Benchmark for galena (PbS) (Fm-3m)

TO phonon. Calculations give 32.2 cm⁻¹ with r2SCANh, 69.9 cm⁻¹ with optB86b-vdW, 28.8 cm⁻¹ with PBE0, 77.6 cm⁻¹ with LDA, 37.9 cm⁻¹ with HSE06, 52.5 cm⁻¹ with r2SCAN+D4, 59.1 cm⁻¹ with AM05, 58.4 cm⁻¹ with r2SCAN+D3, 69.2 cm⁻¹ with vdW-DF3-opt2, 71.4 cm⁻¹ with PET-OMAD, harmonic, on a structure that the potential relaxed and DFT didn't, 82.9 cm⁻¹ with revPBE+D3, 41.4 cm⁻¹ with r²SCAN, 42.4 cm⁻¹ with PBE and 72.3 cm⁻¹ with PBEsol. Experiment gives 8.2 meV, or 66.1 cm⁻¹ (far-infrared reflection) and 67 cm⁻¹ (NaCl type, 77 K).

Transverse speed of sound. Calculations give 1.927 km/s with PET-MAD-S 1.6 (machine-learned potential), 2.05 km/s with rVV10, 2.098 km/s with rSCAN, 2.04 km/s with revPBE+D3, 1.764 km/s with SevenNet-0 (machine-learned potential), 2.082 km/s with r²SCAN, 2.091 km/s with LDA, 2.097 km/s with HSE06, 2.008 km/s with revPBE, 2.032 km/s with PBE, 2.069 km/s with PBEsol, 2.1 km/s with r2SCAN+D3, 2.06 km/s with LAK and 2 km/s with revTPSS. In the lab it is 1910 m/s, or 1.91 km/s (NaCl type), 1900 m/s, or 1.9 km/s (300 K, ultrasonic pulse-echo), 2.05 km/s (from the shear modulus and density) and 1840 m/s, or 1.84 km/s (cubic, 298 K).

Lattice thermal conductivity at 300 K. Calculations give 2.056 W/(m K) with PBEsol. Experiment gives 2.28 W/(m K) (thermal conductivity, galena, polycrystal, 298 K).

C11. Calculations give 148.9 GPa with PBEsol, 113 GPa with revPBE, 143 GPa with vdW-DF3-opt2, 163.8 GPa with LDA, 118 GPa with BEEF-vdW, 147.6 GPa with WC, 138 GPa with PBE0, 138.9 GPa with r²SCAN, 37.49 GPa with CHGNet 0.3.0 (machine-learned potential), 143.1 GPa with rSCAN, 112.9 GPa with MACE-MPA-0 (machine-learned potential), 135.9 GPa with HSE06, 125.5 GPa with PBE and 145 GPa with PBE+D3. Experiment gives 124 GPa (300 K), 127 GPa (galena, single crystal, 298 K) and 126.1 GPa (rock salt, 300 K).

Direct gap. Calculations give 4.66 eV with LC-ωPBE, 1.19 eV with mBJ, 1.03 eV with LAK, on the r2SCAN+rVV10 structure, 0.64 eV with HSEsol, 0.92 eV with GW (G0W0@r2SCAN), 1.45 eV with PBEsol0, 0.92 eV with G0W0@r2SCAN, on the r2SCAN+rVV10 structure, 0.49 eV with PBE, 0.86 eV with DD-r2SCANH, on the r2SCAN+rVV10 structure, 0.44 eV with MS2, 0.84 eV with HSE06, 0.38 eV with TM, 0.71 eV with GW (G0W0@PBE) and 0.20 eV with PBEsol. In the lab it is 0.41 eV (smallest direct gap, rocksalt, 300 K).

Pressure slope of the gap. Calculations give -63.7 meV/GPa with r2SCAN+rVV10. In the lab it is -91 meV/GPa (295 K, direct gap, optical absorption edge) and -91.5 meV/GPa (conduction minimum at L).